Experiment gives BeO (P63mc) at ambient pressure a volume of 6.90 Å³/atom (diffraction). PBEsol+D3 predicts that bromellite (beryllium oxide) (under an applied pressure of 2 GPa) has a cell volume per atom of 6.8 Å3/atom.

r2SCAN+SOC predicts that TlAsTe2 (R3m) has a cell volume per atom of 31.3 Å3/atom.

DFT-LDA gives the yttrium nickel silicide YNi4Si (Cmmm) a cell volume per atom of 12.8 Å3/atom.

SevenNet-l3i5 (machine-learned potential) gives barium thiosilicate (P21/m) a cell volume per atom of 28.4 Å3/atom.

MACE-MPA-0 (machine-learned potential) gives the W-Mn-Cr-Al compound WMnCrAl (F-43m) a cell volume per atom of 13.2 Å3/atom.

DFT-LDA predicts that scandium monogermanide (P21/m) has a cell volume per atom of 18.0 Å3/atom.

HSE06+D3(BJ) gives ScBiSb2Se2Te4 (Pm) a cell volume per atom of 28.6 Å3/atom.

Measurements on PbTe (Fm-3m) find a volume of 33.90 Å³/atom (diffraction). DFT-LDA predicts that rock salt lead telluride has a cell volume per atom of 32.3 Å3/atom.